Calculated properties

L21 Co₂MnSi was studied in r²SCAN+rVV10, where its volume per atom equals 11 A^3/atom. Experimentally, Co2MnSi (Fm-3m) has a volume of 11.09 Å³/atom (diffraction). Zr₅Pb₃ (space group P6₃/mcm, hexagonal) was studied in revTPSS, where its E_f equals -0.3 eV atom⁻¹. As measured, it has a formation enthalpy of -404.8 kJ/mol (high-temperature direct synthesis calorimetry). Within r²SCAN+rVV10, LiH (space group Fm3̄m, cubic) is found to have a top Γ-point phonon frequency ν_max with the long-range dipole-dipole (LO-TO) correction of 1129 cm-1 and a longitudinal-optical (LO) phonon frequency at the Brillouin zone center of 1129 cm-1. Measurements on it find a zone-centre LO phonon of 1129 cm⁻¹ (6Li isotope, infrared reflectivity). Cs₂Sb (space group Pnma, orthorhombic) was studied in DFT-PBEsol (remark: it relaxed far from the starting structure), where its E_f equals -0.4 eV atom⁻¹. Within LC-ωPBE, Ba₂YInSe₅ (space group Cmc2₁, orthorhombic) (on the r2SCAN+rVV10 structure) is found to have a calculated E_g (direct) of 6.62 eV. When Ba2YInSe5 (Cmc21) is measured, the band gap is 2.31 eV (powder, diffuse reflectance). Zn2Te3O8 (space group C2/c) was studied in DFT-r2SCAN (remark: of the electrons alone, at long wavelengths), where its real part of the refractive index equals 2.01 and its optical anisotropy Δn equals 0.252. Within r²SCANh, olivine-type BeAl₂O₄ (remark: of the electrons alone, at long wavelengths) is found to have a real part of the refractive index of 1.71 and an optical anisotropy Δn of 0.00503. When it is measured, the refractive index is 1.74 (chrysoberyl, at 589 nm, birefringent) and the size of the birefringence is 0.009 (chrysoberyl, single crystal, natural gem). pyrite CoS₂ was studied in MS2, where its E_f equals -0.5 eV atom⁻¹. As measured, it has a formation enthalpy of -0.491 eV/atom. Within optB88-vdW, rock salt BaTe (space group Fm3̄m, cubic) is found to have a unit-cell edge length a of 7.021 Å. When BaTe (Fm-3m) is measured, a = 6.99 Å (rock-salt, 298 K). CeMoO₄Cl (space group Pc, monoclinic) was studied in DFT (LDA), where its volume per atom equals 14 A^3/atom. Experiment gives CeMoO4Cl (Pc) a volume of 15.71 Å³/atom (297 K, diffraction). CsCl-type HfRh was studied in OFR2, where its spin moment of rhodium equals 0.00 Bohr magnetons. Within OFR2, lacunar spinel GaV4Se8 (space group F-43m) is found to have a unit-cell edge length a of 10.100 Å. Measurements on GaV4Se8 (F-43m) find a = 10.135 Å (diffraction).